Calculated properties

[r2SCAN+U] Ag1 Ca1 O4 V1 (#43): mean atomic volume = 14.1 A^3/atom; vs lab value: Ag1 Ca1 O4 V1 (Pnma): volume 13.83 Å³/atom (diffraction)
[r2SCAN+U] Cr5 O16 V3 (#1): mean atomic volume = 9.8 A^3/atom
[r2SCAN+rVV10] Au2 Ba3 Sb4 Zn2 (#164): mean atomic volume = 29.9 A^3/atom
[r2SCAN+rVV10] Be1 Cl4 Hg3 Te2 (#8), NM calculation: mean atomic volume = 28.0 A^3/atom